Simulation summary

With PBEsol, we obtain for LaCsSSe (R3m) an average electron effective mass of 0.55 m₀.

Calculations on In2SrP2 (R-3m) with PBEsol+D3(BJ) yield an enthalpy of formation of -0.64 eV/atom.

With HSE06, we obtain for Zr3Sn (I4/mmm) a mean atomic volume of 22.5 Å³/atom. Experiment gives Zr3Sn (Pm-3n) a volume of 22.31 Å³/atom (diffraction).

With HSE06, we obtain for Zn4HgSSe4 (R3m) ((10-10) in-plane biaxial strain of -0.5%) a theoretical band gap of 1.20 eV.

With PET-OMAD-S (machine-learned potential), we obtain for MoTa4VC6 (P-3m1) a second-order elastic constant C44 of 207.5 GPa, a Poisson's ratio (Voigt–Reuss–Hill average) of 0.276, a polycrystalline longitudinal sound velocity of 6.439 km/s, a transverse wave speed c_T in a polycrystalline solid of 3.579 km/s and a Debye temperature Θ_D from the average sound velocity of 542.7 K.

Calculations on AlBeB (F-43m) with r2SCAN yield a mean atomic volume of 10.1 Å³/atom.

Calculations on Cs4H4TeSSe2 (Cm) with SevenNet-0+D3(BJ) (machine-learned potential) yield a Voigt–Reuss–Hill shear modulus of 4.59 GPa, a VRH Young's modulus of 11.68 GPa, a highest zone-center phonon frequency of the computed cell of 2783 cm^-1, a Poisson's ratio (Voigt–Reuss–Hill average) of 0.273, a polycrystalline longitudinal sound velocity of 2.000 km/s and a transverse wave speed c_T in a polycrystalline solid of 1.118 km/s.

Calculations on RuZr (R-3m) with LDA yield a mean atomic volume of 16.5 Å³/atom. In experiments on RuZr (Pm-3m), the volume is 17.16 Å³/atom (diffraction).